Relaxed structures from a DFT study of interstitial Ag in BeO (P63mc)

They can include metastable forms and reference structures, such as a clean host or a free molecule. Learned potentials proposed many of the starting structures, and made any amorphous part.

A periodic cell (AgBe52O52, charge +1), relaxed in r2SCAN with forces of up to 0.29 eV/Å left:
105
Lattice="6.7271 6.991 0 -2.6908 9.3213 0 4.0363 2.3303 8.741" pbc="T T T"
Be 1.341 3.86 0.012
Be -0.002 6.206 0.008
Be 1.393 8.582 0.027
Be 0.004 10.869 0.009
Be 2.681 10.943 0.018
Be 5.418 10.867 0.016
Be 2.531 6.126 0.093
Be 4.05 8.747 0.091
Ag 5.707 6.046 0.256
O 1.354 3.882 1.665
O 4.039 3.927 1.653
O 0.01 6.219 1.657
O 2.686 6.215 1.675
O -1.318 8.536 1.669
O 6.716 8.529 1.655
O 1.389 8.558 1.655
O 4.053 8.575 1.674
O 0.002 10.878 1.659
O 2.692 10.909 1.662
O 5.393 10.875 1.663
O 4.062 13.222 1.663
Be 2.702 3.111 2.189
Be 1.33 5.436 2.212
O 5.353 6.247 2.209
Be 0.027 7.767 2.191
Be 2.712 7.778 2.217
Be -1.34 10.089 2.191
Be 1.354 10.119 2.197
Be 4.039 10.139 2.212
Be 6.732 10.098 2.184
Be 5.395 12.435 2.196
Be 2.707 12.465 2.189
Be 4.003 5.441 2.327
Be 5.379 7.816 2.326
Be 4.079 14.748 2.338
O 1.341 5.452 3.842
O 0.024 7.767 3.825
O 2.71 7.772 3.846
O 1.346 10.112 3.849
O 4.035 10.121 3.837
O 6.735 10.117 3.829
O 5.393 12.435 3.841
O 2.703 12.455 3.83
O 2.698 3.106 3.853
O 3.981 5.42 3.945
O 8.076 7.77 3.861
O 5.381 7.852 3.947
O 4.094 14.733 3.943
Be 1.344 3.908 4.33
Be 5.376 10.896 4.347
Be 4.06 3.889 4.376
Be 2.677 6.223 4.416
Be 5.385 6.231 4.363
Be 1.358 8.538 4.357
Be 4.026 8.58 4.414
Be 6.73 8.58 4.368
Be 0.001 10.88 4.361
Be 2.704 10.905 4.354
Be 4.055 13.195 4.409
Be 6.73 13.214 4.376
Be 5.416 15.514 4.375
O 4.092 3.902 6.01
O 5.397 6.234 6.044
O 1.349 8.517 5.976
O 6.726 8.59 6.01
O 2.728 10.906 5.973
O 5.378 10.907 6.005
O 8.059 10.901 5.981
O 6.731 13.217 6.029
O 5.397 15.503 6.009
O 2.692 6.213 6.051
O 4.025 8.567 6.052
O 9.388 8.575 6.098
O 4.048 13.2 6.052
Be 2.757 3.233 6.408
Be 8.01 7.67 6.415
Be 6.676 10.16 6.421
Be 1.454 10.052 6.5
Be 4.06 5.459 6.562
Be 2.698 7.763 6.574
Be 5.36 7.775 6.559
Be 4.051 10.113 6.563
Be 2.719 12.42 6.559
Be 5.391 12.454 6.565
Be 8.068 12.468 6.566
Be 4.032 14.745 6.561
Be 6.749 14.765 6.553
Be 8.184 9.269 7.783
O 1.835 9.845 7.995
O 7.818 7.752 8.063
O 9.318 10.342 8.056
O 4.061 5.422 8.22
O 6.727 5.418 8.219
O 2.755 7.684 8.218
O 5.331 7.744 8.219
O 4.199 10.101 8.216
O 6.848 10.063 8.181
O 2.695 12.399 8.214
O 5.412 12.439 8.22
O 8.045 12.511 8.224
O 6.737 14.817 8.209
Be 4.056 3.893 8.738
Be 2.835 10.833 8.728
Be 5.36 15.536 8.739
Be 8.18 15.471 8.726

A periodic cell (AgBe52O52, charge +3), relaxed in r2SCAN with forces of up to 0.41 eV/Å left:
105
Lattice="6.7271 6.991 0 -2.6908 9.3213 0 4.0363 2.3303 8.741" pbc="T T T"
O 1.348 3.875 1.649
O 4.05 3.928 1.648
O -0.024 6.226 1.645
O 2.565 6.24 1.623
O 4.945 6.369 1.556
O 6.755 8.418 1.632
O 1.438 8.572 1.637
O 4.015 8.625 1.632
O -0.854 8.703 1.555
O 2.708 10.861 1.612
O 5.402 10.879 1.649
O 0.089 10.963 1.637
O 4.001 13.139 1.635
Ag 4.076 15.347 1.788
Be 2.666 12.339 2.005
Be 3.803 5.455 2.104
Be 2.7 3.143 2.187
Be 1.281 5.427 2.176
Be 0.178 7.724 2.219
Be 2.712 7.795 2.177
Be 5.262 7.899 2.212
Be 1.39 10.105 2.175
Be 4.049 10.142 2.179
Be 6.735 10.134 2.187
Be -1.165 10.227 2.215
Be 5.387 12.438 2.189
Be 2.785 13.976 3.296
O 2.689 3.107 3.839
O 1.374 5.438 3.826
O 4.13 5.395 3.791
O 0.029 7.767 3.843
O 2.716 7.767 3.828
O 5.38 7.799 3.826
O 8.097 7.76 3.822
O 1.368 10.118 3.833
O 4.042 10.133 3.83
O 6.742 10.094 3.808
O 5.425 12.431 3.839
O 2.707 12.51 3.813
O 3.975 14.745 3.961
Be 1.338 3.891 4.372
Be 2.653 6.253 4.389
Be 1.372 8.562 4.382
Be 4.026 8.584 4.38
Be 6.746 8.57 4.366
Be 0.02 10.875 4.384
Be 2.707 10.857 4.373
Be 5.412 10.868 4.366
Be 6.77 13.206 4.387
Be 5.449 15.55 4.4
Be 3.932 3.832 4.47
Be 5.372 6.371 4.513
Be 4.2 13.127 4.51
O 4.042 3.899 6.034
O 2.713 6.228 6.002
O 1.361 8.575 6.03
O 4.043 8.56 6.001
O 6.729 8.555 5.994
O 9.429 8.556 6.024
O 2.704 10.903 6.009
O 5.408 10.889 5.996
O 8.082 10.889 6.002
O 6.749 13.221 6.019
O 5.394 15.541 6.007
O 5.377 6.243 6.067
O 4.07 13.207 6.057
Be 2.677 3.131 6.544
Be 8.056 7.773 6.512
Be 1.361 10.125 6.518
Be 4.08 10.103 6.512
Be 6.744 10.111 6.535
Be 8.09 12.441 6.544
Be 6.745 14.769 6.549
Be 4.032 5.458 6.584
Be 2.707 7.788 6.552
Be 5.38 7.807 6.574
Be 5.428 12.421 6.575
Be 2.71 12.452 6.552
Be 4.053 14.779 6.572
O 8.026 7.767 8.147
O 4.103 10.089 8.142
O 4.043 5.437 8.22
O 6.739 5.46 8.201
O 2.696 7.783 8.198
O 5.368 7.774 8.199
O 6.754 10.108 8.183
O 9.416 10.133 8.173
O 5.403 12.434 8.202
O 2.726 12.464 8.177
O 8.091 12.451 8.184
O 6.729 14.779 8.2
O 8.087 17.143 8.269
Be 9.284 8.605 8.575
Be 2.865 10.934 8.578
Be 4.051 3.885 8.694
Be 5.384 6.224 8.73
Be 4.039 8.551 8.723
Be 6.68 8.567 8.696
Be 5.434 10.883 8.714
Be 8.071 10.917 8.708
Be 4.08 13.244 8.715
Be 6.747 13.201 8.688
Be 9.428 13.217 8.734
Be 8.082 15.519 8.703
Be 5.379 15.556 8.683

A periodic cell (AgBe52O52, charge +3, net moment 2 μB), relaxed in r2SCAN with forces of up to 0.32 eV/Å left:
105
Lattice="6.7271 6.991 0 -2.6908 9.3213 0 4.0363 2.3303 8.741" pbc="T T T"
O -0.886 8.844 1.515
O 1.353 3.917 1.648
O -0.051 6.258 1.641
O 2.601 6.257 1.62
O 5.09 6.362 1.569
O 6.763 8.532 1.643
O 1.443 8.561 1.638
O 4.055 8.576 1.635
O 2.687 10.803 1.615
O 5.412 10.841 1.635
O 0.081 11 1.645
O 3.983 12.866 1.557
O 4.085 3.948 1.669
Ag 4.216 14.844 1.829
Be 3.853 5.503 2.059
Be 2.618 12.261 2.058
Be 2.689 3.17 2.188
Be 1.299 5.458 2.168
Be 0.162 7.797 2.185
Be 2.725 7.806 2.175
Be 5.376 7.879 2.194
Be 1.353 10.094 2.171
Be 4.055 10.104 2.172
Be 6.756 10.102 2.174
Be -1.237 10.26 2.192
Be 5.429 12.348 2.184
Be 2.675 13.992 3.38
O 2.672 3.121 3.843
O 4.097 5.427 3.808
O 1.359 5.461 3.818
O 0.004 7.788 3.82
O 2.711 7.78 3.829
O 5.396 7.81 3.83
O 8.084 7.776 3.824
O 1.355 10.124 3.834
O 4.036 10.135 3.825
O 6.738 10.112 3.819
O 5.407 12.437 3.822
O 2.687 12.514 3.81
O 3.958 14.73 3.953
Be 1.319 3.909 4.371
Be 2.645 6.264 4.381
Be 1.363 8.567 4.371
Be 4.033 8.588 4.369
Be 6.75 8.588 4.375
Be 2.697 10.841 4.38
Be 0.004 10.88 4.378
Be 5.407 10.868 4.366
Be 6.756 13.222 4.373
Be 5.449 15.586 4.406
Be 3.882 3.828 4.499
Be 5.36 6.414 4.52
Be 4.186 13.115 4.511
O 4.033 3.906 6.037
O 2.709 6.229 5.993
O 1.356 8.575 6.028
O 4.047 8.57 5.997
O 6.735 8.565 6.007
O 9.433 8.561 6.034
O 2.696 10.907 6.014
O 5.401 10.895 5.996
O 8.083 10.898 6.003
O 4.061 13.215 6.049
O 6.739 13.221 6.003
O 5.386 15.554 6.006
O 5.379 6.255 6.06
Be 2.716 7.784 6.529
Be 8.063 7.787 6.535
Be 1.361 10.122 6.502
Be 4.074 10.113 6.523
Be 6.745 10.122 6.538
Be 8.085 12.446 6.541
Be 6.728 14.763 6.528
Be 2.674 3.133 6.565
Be 4.032 5.468 6.586
Be 5.386 7.823 6.579
Be 5.418 12.425 6.573
Be 2.701 12.464 6.558
Be 4.05 14.789 6.577
O 4.048 5.455 8.207
O 6.741 5.481 8.203
O 2.712 7.768 8.169
O 5.373 7.795 8.201
O 8.053 7.783 8.175
O 4.091 10.107 8.152
O 6.756 10.119 8.18
O 9.431 10.136 8.188
O 5.391 12.436 8.196
O 8.086 12.448 8.182
O 2.719 12.497 8.165
O 6.707 14.758 8.168
O 8.105 17.117 8.332
Be 9.33 8.616 8.634
Be 2.874 10.995 8.623
Be 8.074 15.43 8.625
Be 4.058 3.913 8.723
Be 5.385 6.244 8.731
Be 4.036 8.566 8.711
Be 6.692 8.583 8.693
Be 5.432 10.888 8.72
Be 8.08 10.909 8.716
Be 6.732 13.182 8.692
Be 9.434 13.203 8.719
Be 4.075 13.263 8.726
Be 5.385 15.562 8.683

A periodic cell (AgBe52O52, charge -1), relaxed in r2SCAN with forces of up to 0.29 eV/Å left:
105
Lattice="6.7271 6.991 0 -2.6908 9.3213 0 4.0363 2.3303 8.741" pbc="T T T"
Be -0.018 6.206 0
Be 1.423 8.57 0.022
Be 5.422 10.854 0.003
Be 2.666 10.965 0.021
Be 2.516 6.108 0.077
Be 4.053 8.783 0.085
Ag 5.783 6.057 0.326
O 4.029 3.92 1.642
O 6.727 8.541 1.644
O 1.348 3.887 1.653
O -0.003 6.22 1.658
O 2.638 6.217 1.685
O -1.291 8.527 1.679
O 1.389 8.566 1.656
O 4.018 8.632 1.689
O 0.002 10.877 1.652
O 2.681 10.927 1.666
O 5.393 10.87 1.658
O 4.079 13.196 1.675
Be 2.697 3.116 2.174
Be 1.321 5.436 2.213
Be 5.364 7.731 2.193
Be 0.045 7.77 2.195
Be 2.714 7.782 2.209
Be -1.349 10.087 2.182
Be 1.353 10.123 2.193
Be 6.728 10.085 2.171
Be 4.033 10.152 2.225
Be 5.4 12.416 2.201
Be 2.697 12.481 2.188
Be 4.039 5.466 2.251
Be 4.136 14.704 2.392
O 5.448 6.156 2.516
O 2.684 3.093 3.827
O 1.316 5.453 3.835
O 0.056 7.768 3.829
O 2.708 7.778 3.845
O 8.073 7.763 3.84
O 1.351 10.113 3.836
O 4.027 10.146 3.849
O 6.732 10.12 3.804
O 5.408 12.407 3.848
O 2.7 12.462 3.829
O 3.895 5.388 3.942
O 5.361 7.915 3.922
O 4.218 14.661 4.001
Be 5.385 6.223 4.173
Be 1.331 3.905 4.319
Be 6.711 8.582 4.349
Be 4.034 3.889 4.371
Be 2.658 6.218 4.41
Be 1.372 8.546 4.365
Be 4.031 8.588 4.403
Be -0.003 10.877 4.367
Be 2.696 10.914 4.363
Be 5.391 10.879 4.365
Be 4.075 13.169 4.432
Be 6.727 13.214 4.383
Be 5.452 15.52 4.401
O 8.03 10.92 5.929
O 4.086 3.89 5.987
O 2.68 6.217 6.049
O 5.397 6.229 6.011
O 1.351 8.522 5.982
O 4.018 8.568 6.05
O 6.704 8.597 5.965
O 9.414 8.565 6.032
O 2.727 10.906 5.979
O 5.393 10.893 6.019
O 6.72 13.225 6.031
O 5.414 15.525 6.011
O 4.053 13.185 6.064
Be 2.703 3.215 6.414
Be 8.01 7.737 6.44
Be 4.066 5.449 6.538
Be 5.373 7.763 6.528
Be 1.424 10.073 6.539
Be 6.723 10.126 6.469
Be 4.032 14.766 6.538
Be 2.695 7.766 6.577
Be 4.054 10.11 6.569
Be 2.704 12.422 6.557
Be 5.394 12.441 6.575
Be 8.065 12.455 6.562
Be 6.743 14.783 6.556
O 9.291 10.528 7.933
O 7.7 7.702 7.979
O 1.896 9.806 8.014
O 4.071 5.428 8.209
O 6.721 5.407 8.209
O 2.748 7.663 8.22
O 5.295 7.745 8.214
Be 8.285 9.24 8.233
O 4.219 10.106 8.221
O 6.839 10.078 8.191
O 2.706 12.397 8.203
O 5.412 12.441 8.226
O 8.015 12.554 8.227
O 6.731 14.825 8.206
Be 3.999 3.85 8.705
Be 5.374 6.187 8.731
Be 2.845 10.838 8.728
Be 4.032 13.204 8.74
Be 8.175 15.467 8.729
Be 5.358 15.598 8.709

A periodic cell (AgBe52O52, net moment 1 μB), relaxed in r2SCAN with forces of up to 0.21 eV/Å left:
105
Lattice="6.7271 6.991 0 -2.6908 9.3213 0 4.0363 2.3303 8.741" pbc="T T T"
Be -0.009 6.205 0.002
Be 1.409 8.57 0.02
Be -0.001 10.869 0
Be 5.421 10.865 0.007
Be 2.673 10.95 0.015
Be 2.522 6.103 0.096
Be 4.061 8.77 0.097
Ag 5.745 6.04 0.302
O 4.034 3.927 1.645
O 6.714 8.528 1.645
O 1.348 3.883 1.657
O 0.003 6.221 1.656
O 2.657 6.209 1.691
O -1.308 8.53 1.67
O 1.39 8.56 1.654
O 4.042 8.606 1.691
O 0.002 10.876 1.652
O 2.687 10.918 1.66
O 5.393 10.876 1.659
O 4.067 13.211 1.665
Be 2.698 3.112 2.178
Be 1.319 5.433 2.217
Be 0.036 7.77 2.192
Be 2.714 7.778 2.214
Be -1.344 10.087 2.185
Be 1.355 10.119 2.193
Be 6.729 10.091 2.175
Be 4.036 10.151 2.222
Be 5.396 12.429 2.197
Be 2.7 12.472 2.187
Be 4.008 5.447 2.304
O 5.4 6.214 2.347
Be 5.372 7.804 2.302
Be 4.111 14.725 2.365
O 2.692 3.1 3.833
O 1.328 5.452 3.84
O 0.037 7.768 3.826
O 2.711 7.774 3.846
O 8.074 7.768 3.845
O 1.352 10.11 3.838
O 4.034 10.134 3.845
O 6.734 10.119 3.813
O 5.4 12.423 3.843
O 2.701 12.459 3.828
O 3.942 5.403 3.941
O 5.374 7.886 3.94
O 4.145 14.703 3.966
Be 1.34 3.905 4.33
Be 5.386 6.226 4.253
Be 4.044 3.884 4.377
Be 2.668 6.22 4.413
Be 1.365 8.542 4.359
Be 4.028 8.587 4.413
Be 6.727 8.584 4.367
Be 0.003 10.878 4.365
Be 2.702 10.909 4.357
Be 5.388 10.889 4.36
Be 4.063 13.183 4.418
Be 6.728 13.215 4.38
Be 5.431 15.521 4.388
O 4.086 3.893 5.997
O 2.687 6.217 6.048
O 5.397 6.232 6.017
O 1.352 8.519 5.977
O 6.716 8.591 5.985
O 9.417 8.56 6.048
O 2.73 10.905 5.974
O 5.392 10.897 6.013
O 8.05 10.912 5.954
O 6.726 13.221 6.029
O 5.407 15.517 6.005
O 4.023 8.568 6.05
O 4.051 13.192 6.053
Be 2.722 3.207 6.42
Be 8.019 7.718 6.433
Be 4.064 5.452 6.54
Be 5.373 7.769 6.537
Be 1.434 10.065 6.512
Be 6.715 10.135 6.456
Be 4.033 14.759 6.54
Be 2.697 7.766 6.571
Be 4.056 10.113 6.562
Be 2.71 12.421 6.554
Be 5.394 12.444 6.567
Be 8.068 12.458 6.558
Be 6.745 14.775 6.551
O 7.751 7.706 8.009
O 1.846 9.838 8.009
O 9.323 10.441 7.991
Be 8.227 9.254 8.146
O 4.067 5.433 8.207
O 6.72 5.408 8.207
O 2.75 7.678 8.215
O 5.314 7.743 8.215
O 4.201 10.102 8.216
O 6.831 10.079 8.181
O 2.697 12.4 8.207
O 5.41 12.437 8.221
O 8.034 12.531 8.224
O 6.733 14.818 8.206
Be 4.033 3.888 8.713
Be 5.376 6.188 8.739
Be 2.84 10.837 8.723
Be 8.175 15.468 8.72
Be 5.352 15.56 8.716

A periodic cell (AgBe52O52, charge +2, net moment 1 μB), relaxed in r2SCAN with forces of up to 0.45 eV/Å left:
105
Lattice="6.7271 6.991 0 -2.6908 9.3213 0 4.0363 2.3303 8.741" pbc="T T T"
Be 0.034 1.577 0.005
Be 1.344 3.86 0.015
Be 0.013 6.2 0.005
Be 1.389 8.581 0.023
Be 0.009 10.87 0.011
Be 2.684 10.929 0.016
Be 5.42 10.867 0.016
Be 1.325 13.187 0.004
Be 2.543 6.133 0.112
Be 4.046 8.739 0.109
Ag 5.813 5.989 0.347
O -1.361 8.538 1.648
O 4.039 13.256 1.641
O 1.346 3.885 1.665
O 4.032 3.934 1.653
O -0.001 6.224 1.65
O 2.669 6.218 1.685
O 6.705 8.531 1.658
O 1.37 8.558 1.651
O 4.04 8.587 1.683
O -0.005 10.88 1.659
O 2.687 10.917 1.659
O 5.386 10.888 1.661
Be 2.69 3.113 2.191
Be 1.315 5.436 2.218
O 5.285 6.286 2.155
Be 0.021 7.764 2.187
Be 2.697 7.784 2.222
Be -1.346 10.103 2.193
Be 1.35 10.119 2.192
Be 6.727 10.109 2.19
Be 4.031 10.152 2.213
Be 5.395 12.44 2.193
Be 2.689 12.465 2.189
Be 3.952 5.435 2.337
Be 5.357 7.864 2.34
Be 4.097 14.735 2.386
O 1.338 5.449 3.848
O 0.009 7.77 3.818
O 2.708 7.773 3.843
O 1.346 10.112 3.843
O 4.038 10.122 3.834
O 6.735 10.114 3.837
O 5.382 12.444 3.834
O 2.703 12.458 3.822
O 2.7 3.109 3.853
O 3.991 5.427 3.942
O 5.384 7.839 3.949
O 8.076 7.771 3.856
O 4.067 14.751 3.944
Be 1.347 3.905 4.338
Be 1.355 8.535 4.343
Be 0.005 10.882 4.346
Be 2.708 10.906 4.341
Be 5.377 10.899 4.344
Be 4.061 3.889 4.377
Be 2.673 6.227 4.415
Be 5.371 6.237 4.413
Be 4.024 8.582 4.412
Be 6.737 8.577 4.376
Be 4.047 13.194 4.413
Be 6.725 13.213 4.374
Be 5.413 15.524 4.38
O 4.09 3.901 6.015
O 2.694 6.208 6.048
O 1.353 8.509 5.963
O 4.034 8.565 6.048
O 6.748 8.581 6.031
O 2.736 10.906 5.962
O 5.383 10.906 6.002
O 8.075 10.886 6.005
O 6.734 13.211 6.027
O 5.398 15.503 6.014
O 5.398 6.235 6.058
O 9.408 8.564 6.089
O 4.051 13.203 6.05
Be 2.771 3.207 6.405
Be 8.042 7.669 6.415
Be 1.448 10.053 6.43
Be 6.678 10.159 6.419
Be 4.059 10.111 6.542
Be 2.723 12.423 6.548
Be 6.753 14.755 6.541
Be 4.058 5.458 6.565
Be 2.707 7.757 6.552
Be 5.369 7.776 6.567
Be 5.394 12.452 6.563
Be 8.074 12.462 6.565
Be 4.035 14.745 6.566
Be 8.164 9.281 7.774
O 1.788 9.866 7.955
O 7.908 7.779 8.116
O 9.338 10.258 8.109
O 4.056 5.418 8.22
O 6.733 5.423 8.221
O 2.758 7.697 8.206
O 5.357 7.744 8.223
O 4.185 10.094 8.205
O 6.844 10.064 8.194
O 2.694 12.396 8.21
O 5.412 12.437 8.218
O 8.059 12.494 8.224
O 6.743 14.811 8.204
Be 2.869 10.849 8.697
Be 8.18 15.429 8.695

A periodic cell (AgBe52O52, charge -3), relaxed in r2SCAN with forces of up to 0.37 eV/Å left:
105
Lattice="6.7271 6.991 0 -2.6908 9.3213 0 4.0363 2.3303 8.741" pbc="T T T"
Be 1.389 8.576 0.025
Be 2.623 10.998 0.026
Be 2.647 6.119 0.076
Ag 5.604 6.125 0.185
Be 4.003 8.936 0.16
O 1.362 3.9 1.655
O 4.02 3.872 1.668
O -0.001 6.223 1.653
O 2.679 6.215 1.704
O -1.325 8.514 1.671
O 1.354 8.554 1.673
O 6.741 8.564 1.654
O 4.002 8.663 1.728
O -0.007 10.851 1.654
O 2.677 10.921 1.679
O 5.397 10.88 1.658
O 4.065 13.185 1.667
Be 5.36 7.685 2.055
Be 2.687 3.089 2.182
Be 1.335 5.452 2.195
Be 0.017 7.77 2.203
Be 2.707 7.783 2.208
Be -1.364 10.075 2.182
Be 1.355 10.103 2.187
Be 6.736 10.09 2.176
Be 5.404 12.42 2.201
Be 2.686 12.463 2.204
Be 3.997 5.394 2.307
Be 4.047 10.164 2.257
Be 4.103 14.7 2.34
O 5.396 6.086 2.394
O 2.684 3.07 3.808
O 1.324 5.476 3.803
O 8.073 7.736 3.809
O 0.045 7.763 3.829
O 2.721 7.76 3.845
O 1.398 10.076 3.794
O 6.74 10.104 3.799
O 2.702 12.443 3.84
O 5.408 12.406 3.847
O 5.367 7.846 3.871
O 4.058 10.134 3.865
O 3.906 5.358 3.954
O 4.178 14.669 3.955
Be 5.39 6.202 4.162
Be 1.34 3.916 4.293
Be 6.713 8.531 4.344
Be 0.022 10.821 4.325
Be 4.013 3.848 4.428
Be 2.668 6.204 4.424
Be 1.377 8.523 4.364
Be 4.066 8.556 4.394
Be 2.717 10.889 4.374
Be 5.428 10.867 4.418
Be 4.072 13.174 4.439
Be 6.73 13.214 4.39
Be 5.425 15.522 4.453
O 8.056 11.03 5.839
O 6.67 8.531 5.922
O 0.151 10.768 5.868
O 4.07 3.846 6.019
O 5.395 6.199 6.012
O 1.383 8.476 5.975
O 4.04 8.55 6.039
O 2.765 10.868 5.981
O 5.424 10.879 6.034
O 6.729 13.217 6.026
O 5.414 15.446 6.007
O 2.703 6.224 6.056
O 4.049 13.158 6.053
Be 5.413 7.742 6.524
Be 1.438 10.038 6.495
Be 7.017 9.983 6.537
Be 9.256 10.059 6.504
Be 4.066 14.772 6.535
Be 6.715 14.789 6.544
Be 4.071 5.409 6.564
Be 2.721 7.759 6.573
Be 4.111 10.103 6.563
Be 2.687 12.399 6.554
Be 5.407 12.409 6.564
Be 8.083 12.464 6.566
Be 8.128 8.204 6.715
Be 8.284 9.64 8.043
O 1.787 9.813 8.024
O 9.273 10.875 7.994
O 7.662 7.501 8.098
O 6.691 5.331 8.218
O 4.127 5.503 8.221
O 2.76 7.697 8.222
O 5.329 7.801 8.223
O 4.165 10.119 8.224
O 2.687 12.385 8.198
O 5.384 12.448 8.232
O 7.961 12.678 8.248
O 6.713 14.827 8.216
O 6.787 10.196 8.322
Be 3.96 3.848 8.721
Be 5.413 6.225 8.719
Be 4.041 8.557 8.728
Be 2.751 10.833 8.718
Be 3.997 13.166 8.734
Be 9.478 13.205 8.725
Be 5.312 15.496 8.715
Be 8.153 15.467 8.718

A periodic cell (AgBe52O52, charge -2, net moment 1 μB), relaxed in r2SCAN with forces of up to 0.23 eV/Å left:
105
Lattice="6.7271 6.991 0 -2.6908 9.3213 0 4.0363 2.3303 8.741" pbc="T T T"
Be 1.394 8.575 0.03
Be 2.651 10.97 0.009
Ag 5.544 6.028 0.095
Be 2.606 6.103 0.087
Be 4.034 8.893 0.186
O 1.358 3.894 1.649
O 4.031 3.881 1.668
O -0.004 6.224 1.655
O 2.677 6.213 1.706
O -1.333 8.523 1.658
O 6.728 8.544 1.664
O 1.359 8.553 1.675
O 4.035 8.623 1.748
O -0.002 10.854 1.653
O 2.695 10.909 1.666
O 5.397 10.881 1.661
O 4.057 13.205 1.665
Be 2.696 3.098 2.179
Be 1.334 5.45 2.196
O 5.391 6.199 2.18
Be 0.01 7.773 2.197
Be 2.703 7.775 2.214
Be -1.353 10.076 2.183
Be 1.363 10.102 2.181
Be 6.741 10.097 2.181
Be 5.395 12.435 2.2
Be 2.692 12.46 2.196
Be 4.024 5.426 2.287
Be 5.38 7.773 2.27
Be 4.05 10.158 2.254
Be 4.068 14.745 2.311
O 2.697 3.091 3.804
O 1.338 5.477 3.806
O 8.075 7.747 3.807
O 0.026 7.769 3.823
O 2.721 7.763 3.848
O 1.405 10.079 3.786
O 6.745 10.108 3.805
O 2.705 12.441 3.837
O 5.402 12.423 3.846
O 3.978 5.396 3.933
O 5.369 7.824 3.9
O 4.068 10.128 3.862
O 4.104 14.711 3.931
Be 1.357 3.923 4.298
Be 5.39 6.206 4.344
Be 0.037 10.832 4.307
Be 4.027 3.859 4.417
Be 2.687 6.211 4.409
Be 1.368 8.528 4.356
Be 6.731 8.54 4.355
Be 4.048 8.566 4.413
Be 2.722 10.892 4.368
Be 5.427 10.878 4.411
Be 4.059 13.188 4.425
Be 6.731 13.221 4.384
Be 5.409 15.532 4.438
O 0.162 10.782 5.849
O 6.656 8.527 5.919
O 8.083 11.027 5.858
O 4.055 3.855 6.027
O 2.712 6.224 6.045
O 5.39 6.202 6.027
O 1.379 8.481 5.968
O 4.035 8.554 6.044
O 2.777 10.879 5.974
O 5.447 10.874 6.035
O 4.047 13.17 6.047
O 6.73 13.221 6.021
O 5.404 15.466 6.001
Be 5.399 7.756 6.548
Be 1.453 10.04 6.473
Be 6.973 10.004 6.495
Be 9.264 10.009 6.492
Be 8.078 12.474 6.542
Be 6.713 14.794 6.536
Be 4.055 5.406 6.564
Be 2.713 7.761 6.57
Be 4.115 10.11 6.564
Be 2.684 12.405 6.553
Be 5.409 12.414 6.56
Be 4.073 14.767 6.556
Be 8.105 8.15 6.684
Be 8.206 9.594 8.001
O 1.818 9.827 8.007
O 7.611 7.479 8.099
O 6.68 5.316 8.222
O 4.101 5.489 8.221
O 2.744 7.695 8.22
O 5.298 7.792 8.226
O 4.174 10.121 8.223
O 9.323 10.685 8.159
O 2.667 12.384 8.211
O 5.392 12.443 8.226
O 8.003 12.613 8.226
O 6.719 14.806 8.207
O 6.786 10.184 8.339
Be 4.025 3.933 8.739
Be 5.406 6.222 8.721
Be 4.024 8.56 8.735
Be 2.778 10.829 8.718
Be 4.006 13.155 8.739
Be 9.465 13.212 8.736
Be 5.307 15.478 8.723
Be 8.152 15.475 8.714

A periodic cell (AgBe52O52, charge -5), relaxed in r2SCAN with forces of up to 0.13 eV/Å left:
105
Lattice="6.7271 6.991 0 -2.6908 9.3213 0 4.0363 2.3303 8.741" pbc="T T T"
Be -0.069 10.856 0.015
Be 2.658 11.019 0.005
Be 5.526 10.965 0.01
Be -0.15 1.282 0.064
Be 2.732 5.962 0.13
Ag 5.425 6.187 0.115
Be -1.764 8.689 0.11
Be 4.064 9.125 0.077
Be 2.858 7.571 1.421
O 1.427 8.531 1.575
O 1.363 3.843 1.688
O 0.046 6.218 1.656
O -1.305 8.521 1.711
O 6.758 8.553 1.728
O 4.084 8.675 1.666
O 0.005 10.823 1.681
O 2.701 10.894 1.675
O 5.433 10.901 1.692
O 1.357 13.124 1.694
O 4.076 13.185 1.661
O 2.7 6.003 1.808
Be 0.086 7.767 2.147
Be 2.703 3.045 2.206
Be 1.341 5.402 2.236
Be 5.379 7.719 2.176
Be 1.394 10.041 2.175
Be -1.339 10.067 2.229
Be 4.059 10.138 2.246
Be 6.749 10.077 2.195
Be 2.713 12.428 2.207
Be 5.43 12.445 2.19
Be 4.062 14.73 2.281
Be 3.996 5.319 2.388
O 5.334 6.103 2.363
O 2.702 3.042 3.825
O 1.316 5.443 3.837
O 0.062 7.749 3.807
O 8.081 7.721 3.85
O 1.387 10.054 3.811
O 4.051 10.113 3.842
O 6.742 10.096 3.816
O 2.712 12.422 3.842
O 5.41 12.422 3.833
O 5.369 7.833 3.874
O 4.146 14.672 3.92
O 3.93 5.314 4.008
O 2.739 7.723 3.962
Be 5.378 6.181 4.214
Be 1.365 3.892 4.306
Be 2.682 6.217 4.439
Be 1.423 8.472 4.352
Be 4.025 8.513 4.394
Be 6.712 8.521 4.362
Be 0.014 10.807 4.385
Be 2.717 10.864 4.37
Be 5.405 10.869 4.377
Be 4.069 13.175 4.428
Be 6.745 13.206 4.394
Be 5.427 15.483 4.442
Be 4.015 3.816 4.483
O 8.114 10.983 5.827
O 6.646 8.521 5.912
O 5.381 10.898 5.949
O 5.396 6.185 6.008
O 1.357 8.478 5.984
O 4.051 8.537 6.042
O 2.745 10.865 5.959
O 4.038 13.152 6.034
O 6.75 13.194 6.032
O 5.403 15.367 5.984
O 6.8 17.795 5.955
O 4.079 3.833 6.057
O 2.711 6.205 6.086
Be 5.412 7.734 6.548
Be 1.423 10.038 6.507
Be 6.892 10.133 6.503
Be 4.059 14.75 6.541
Be 6.717 14.782 6.549
Be 4.061 5.388 6.607
Be 2.731 7.764 6.576
Be 9.181 10.039 6.647
Be 4.105 10.091 6.575
Be 2.689 12.388 6.569
Be 5.41 12.423 6.576
Be 8.091 12.438 6.607
Be 7.991 8.297 6.826
O 6.828 10.989 7.912
O 1.842 9.814 7.976
O 9.231 10.834 8.035
O 7.792 7.39 8.109
O 4.313 10.078 8.137
O 6.662 5.341 8.232
O 4.109 5.499 8.235
O 5.38 7.715 8.226
O 2.847 7.765 8.23
Be 7.776 9.76 8.173
O 2.707 12.417 8.195
O 5.315 12.609 8.227
O 6.742 14.836 8.218
O 8.111 12.879 8.281
Be 5.446 10.992 8.648
Be 5.393 6.187 8.738
Be 4.143 8.612 8.698
Be 5.334 15.404 8.735
Be 8.199 15.507 8.7
